Fe3Ni (R-3m, rhombohedral), (0001) surface plane, 4.8 Å thin film | DFT-LDA | calculated band-gap energy: 0.0 eV
In2Ga2AlAs5 (I-4m2), (100) surface, 4.1 Å film | HSE12s+SOC | calculated band-gap energy: 2.1 eV
RhNi3Se8 (P-3m1, trigonal) | GGA-PBEsol | calculated band-gap energy: 0.0 eV
NbFeNiGa (I-4m2, tetragonal), (100) surface plane, 3.8 Å thin film | HSE | calculated band-gap energy: 0.0 eV
Ta2Fe3Ga (P6_3/mmc, hexagonal) | HSEsol | calculated band-gap energy: 0.0 eV
Ti3RuZn2 (P4/mmm), (101) surface, 8.8 Å film | HISS | calculated band-gap energy: 0.0 eV
Cu4Si2TeSe5 (P1) | DFT-LDA | calculated band-gap energy: 0.3 eV
TiV2Ir (F-43m), (110) surface, 6.4 Å film | HSE | calculated band-gap energy: 0.0 eV
ordered Sr0.5Ca0.5GeN (P2_1/m, monoclinic) | N12 | calculated band-gap energy: 0.0 eV
Ca2HFBr2 (P-4m2, tetragonal) | HSE06+D3(BJ) | calculated band-gap energy: 5.3 eV
In2STe2 (Imm2, orthorhombic), (100) surface plane, 4.4 Å thin film | EV93 | calculated band-gap energy: 2.0 eV
YbPtGe (Pnma) | HSE | calculated band-gap energy: 0.0 eV [experiment: band gap = 0 eV (a metal, no gap)]
ordered In0.2Ga0.4Al0.4P (Cm, monoclinic), (010) surface plane, 3.9 Å thin film | HSE | calculated band-gap energy: 2.8 eV
iridium (R-3m, rhombohedral), (11-20) surface plane, 10.8 Å thin film | HISS | calculated band-gap energy: 0.0 eV [experiment: bulk Ir (phase not stated): band gap = 0 eV (metallic, no gap)]
diiron silicide (P-3m1, trigonal), (11-20) surface plane, 3.9 Å thin film | SOGGA | calculated band-gap energy: 0.0 eV
strontium iodide (R-3m, rhombohedral), isolated sheet, layer number N = 1 | HSE06+D3 | calculated band-gap energy: 5.3 eV
LaSb, (110) film, about 15 Å thick, with Y for the outermost La | HSE03 | calculated band-gap energy: 0.0 eV
neptunyl fluoride (R-3m, rhombohedral), isolated sheet, layer number N = 1 | HSE | calculated band-gap energy: 3.6 eV
BaIn2Ga2 (I4/mmm, tetragonal) | r2SCAN+D3(BJ) | calculated band-gap energy: 0.0 eV
β-CsBiS2 (P2_1/c, monoclinic) | HSE12s | calculated band-gap energy: 2.3 eV [experiment: band gap = 1.43 eV (β, CsSbS2 type)]
LaPTe (Pnma, orthorhombic), (010) surface plane, 4.0 Å thin film | GGA-PBEsol | calculated band-gap energy: 0.9 eV
Nb2CrMn (Fm-3m, cubic) | r²SCAN | calculated band-gap energy: 0.0 eV
Nb4N5 (I4/m, tetragonal), (110) surface plane, 4.8 Å thin film | r2SCAN+SOC | calculated band-gap energy: 0.0 eV
Ca2Pd4InSn, thin (10-10)-oriented layer, about 8 Å thick, with magnesium in place of the outermost calcium | HSE12s | calculated band-gap energy: 0.0 eV
CoRu3Ni2Ga6 (I4mm, tetragonal) | GGA-PBEsol | calculated band-gap energy: 0.0 eV
Ti2NbCo (Cmmm, orthorhombic) | PBEsol+DMFT | calculated band-gap energy: 0.0 eV
Mg4Pt2Ga3, thin (100)-oriented layer, ~14 Å thick, indexed on the ordered crystal's axes, outermost Mg replaced by Al | HSE | calculated band-gap energy: 0.0 eV
WPtNi (I4mm, tetragonal), (110) surface plane, 9.6 Å thin film | DFT-LDA | calculated band-gap energy: 0.0 eV
MgPd6Zn5 (Cmmm, orthorhombic), (010) surface plane, 12.3 Å thin film | r²SCAN | calculated band-gap energy: 0.0 eV
Y4PtZn2Al (R-3m), (11-20) surface, 5.0 Å film | r²SCAN | calculated band-gap energy: 0.0 eV
Y2VAsO8 (I-4m2) | HSE | calculated band-gap energy: 5.2 eV
ordered Cs0.5Rb0.5CdP (P-3m1, trigonal), (11-20) surface plane, 11.0 Å thin film | HISS | calculated band-gap energy: 1.6 eV